formula	symmetry	case	lab value	method	remark	result
ZrNbN	P4/nmm	-	-	optB86b-vdW	-	formation energy -1.27 eV per atom
SiF4	C2/c, monoclinic	+2% (001) biaxial strain	-	vdW-DF-C09	-	electron effective mass 0.66 m_e
Zr3MnAl3Si2	P-62m, hexagonal	-	-	PBEsol+SOC	-	computed bandgap energy 0.00 eV
PbBi2S4	R-3m, rhombohedral	-3% (0001) biaxial strain	-	DD-RSH-CAM	-	computed direct band gap 1.398 eV
PuSi3	P4/mmm, tetragonal	-	-	PBEsol	-	density 8.660 g/cm^3; mean nearest-neighbour distance 2.802 Å; cell parameter a 4.009 Å; c 3.916 Å; Si-site bond length averaged over the 12 nearest neighbours 2.813 Å
Zn2SiO4	I-42d, tetragonal	at p = 5 GPa	Zn2SiO4 (willemite, R-3) at ambient pressure: band gap = 5.4 eV	r2SCANh	-	computed direct band gap 4.525 eV
PbAt2	R-3m, rhombohedral	-	-	r2SCAN+rVV10+SOC	-	electron effective mass 0.12 m_e
powellite (CaMoO4)	-	+1.6% (100) biaxial strain	unstrained CaMoO4 (I41/a): band gap = 4.76 eV (single crystal, optical absorption edge)	HSEsol	-	computed direct band gap 4.971 eV
cubic BaTiO3	-	[001]–[110] shear strain: +3%	unstrained BaTiO3 (P4mm): electronic permittivity = 5.76 (approximate, square of visible refractive index 2.4); unstrained BaTiO3 (cubic perovskite, Pm-3m): refractive index = 2.4 (single crystal, paraelectric phase)	PBEsol	-	lowest zone-center optical phonon frequency (negative if imaginary) -185.6 cm-1; mean high-frequency relative permittivity 6.779; direction-averaged n(0) 2.604
Ti4AlC2N3	R3m, rhombohedral	-	-	PBEsol+DMFT	-	largest paramagnetic-state d-shell local moment at long times 0.153 μ_B; largest unscreened (instantaneous) d-shell local moment 1.485 μ_B; effective mass enhancement 1.167
W4Ru2CoCu	Amm2, orthorhombic	-2% uniaxial deformation along [001]	-	r²SCAN	-	cell parameter a 2.766 Å; b-axis lattice constant 5.431 Å; c 14.93 Å; density 15.69 g/cm^3; mean nearest-neighbour distance 2.669 Å; minimum first-shell distance around Ru 2.666 Å
SrCu2GeS4	P3_221, trigonal	-	-	PBEsol	-	median optical transition energy 4.610 eV
Nb3VMoC5	Cm, monoclinic	-	-	r²SCAN	-	formation energy -0.49 eV per atom
LiNiO2	I41/amd	-	LiNiO2 (R-3m): formation enthalpy = -593.2 kJ/mol (powder, 298 K, high-temperature oxide melt drop solution calorimetry)	r²SCAN	-	formation energy -1.54 eV per atom
Ta2Co6B	Fm-3m, cubic	spin-polarized, FM	-	LDA	doubtful: differences from other cells or methods may come from unequal k-meshes, smearings or other settings	largest on-site spin moment 0.000 μ_B
ferroelectric LiTaO3	R3c	+2.25% shear strain between [0001] and [11-20]	unstrained LiTaO3 (R3c): smallest direct gap = 4.9 eV (298 K)	PBEsol	-	computed direct band gap 3.709 eV
ZnRhTe	F-43m, cubic	in the MnRhTe lattice	-	HSE06	-	computed bandgap energy 0.00 eV
TeAsBr	P3m1, trigonal	in the TeAsI lattice	-	HSE06+D3	-	computed bandgap energy 1.51 eV
PbVO3	P2_1/m, monoclinic	opposite spins on successive (010) layers	PbVO3 (P4mm): volume = 13.49 Å³/atom (293 K, diffraction)	PBEsol	-	volume 14.7 Å^3/atom
Y2FeAl4Ge2	I4/mmm, tetragonal	-	-	r²SCAN	doubtful: it includes the strain energy of another functional's geometry	formation energy -0.60 eV per atom
Sn6SSeTe4	Cm, monoclinic	-	-	PET-MAD-S 1.6 (machine-learned potential)	-	lowest zone-center optical phonon frequency (negative if imaginary) 35.06 cm-1
Fe2YO	Imma	-	-	mBEEF	doubtful: the cells may be in different spin or electronic states, so their differences needn't come from the stated change	near-Fermi-level density of states (DOS, window half-width ≈ 0.2 eV) 0.781 states/eV per atom; DOS spin polarization near EF 25.02 %; largest on-site spin moment 2.084 μ_B
Ti2NbTe4	C2/m, monoclinic	-	-	PBEsol+DMFT	-	largest paramagnetic-state d-shell local moment at long times 0.637 μ_B; largest unscreened (instantaneous) d-shell local moment 1.857 μ_B; effective mass enhancement 1.590
ordered Ba0.5Sr0.5Cl2	P4/mmm, tetragonal	-	-	r²SCAN	doubtful: two programs disagree under PBEsol	reciprocal of the direction-averaged inverse hole effective mass 1.162 m_e